Computed values

compound & symmetry & system & functional & remark & calculated band gap [eV] & lab value \\
\hline
TiW2CrN2 & P4mm & (110) slab, 8.4 Å thick layer & GAM & - & 0.00 & - \\
YAu2Ga2 & P4/nmm & (100) surface, 6.4 Å film & HSE06 & - & 0.00 & - \\
Al6PAs5 & Cm & - & HSE06 & - & 2.12 & - \\
YWN3 & C2/c & (001) slab, 11.6 Å thick layer & r2SCAN & - & 1.93 & - \\
CsSnS3 & - & (110) film, about 7 Å thick, with O for the outermost S & HISS & - & 3.60 & - \\
Ru2AlP & Cmcm & (100) slab, 7.7 Å thick layer & r2SCAN+rVV10 & - & 0.00 & - \\
CaLa2ZrO6 & P21/c & (010) surface, 9.0 Å film & HSE06 & - & 4.46 & - \\
kermesite (antimony oxysulfide) & P-1 & - & HSE06+D3(BJ) & - & 1.90 & - \\
CaCd3O2S2 & Pmm2 & - & HSE06 & - & 1.70 & - \\
USeO5 & P21/m & - & rVV10 & - & 1.91 & - \\
Nb2Te & P4/nmm & isolated sheet, N = 2 layers & LDA & - & 0.00 & - \\
Cu4AlGa3Te8 & C2 & - & HSE06 & - & 1.42 & CuAl0.25Ga0.75Te2 (alloy, I-42d): band gap 1.34 eV (nanostructure) \\
YNi4GaAl2 & R-3m & - & HSEsol & - & 0.00 & - \\
BaSbAsP & C2 & - & HSEsol & - & 0.00 & - \\
Hf2SnS5Se & Cm & isolated sheet, N = 2 layers & r2SCAN+D3(BJ) & - & 1.01 & - \\
Hf2ZrS2Se4 & C2/m & sheet, 1 layer & HSE06+D3 & - & 1.40 & - \\
Ga4BNP4 & Cm & - & r2SCAN & - & 0.68 & - \\
Bi2Si3S9 & P6_3/m & - & WC & - & 1.86 & - \\
TiNbAu & P4/nmm & (001) slab, 9.2 Å thick layer & rMS-RPBEl & - & 0.00 & - \\
V3WRu2 & - & slab cut parallel to the (010) plane, slab thickness ca. 13 Å, Miller indices {110} referred to the underlying cubic lattice & r2SCAN & - & 0.00 & - \\
dititanium nitride & P-31m & (10-10) slab, 11.8 Å thick layer & r2SCAN & - & 0.00 & - \\
TaSn2SSe5 & Cm & sheet, 1 layer & HSE06+D3(BJ) & - & 0.00 & - \\
nickel pyrophosphate & C2/m & (110) slab, 14.9 Å thick layer & vdW-DF-cx & not the ground state & 0.39 & - \\
ordered MnSi0.5Ge1.5 & Amm2 & - & HSE12s & not the ground state & 0.00 & - \\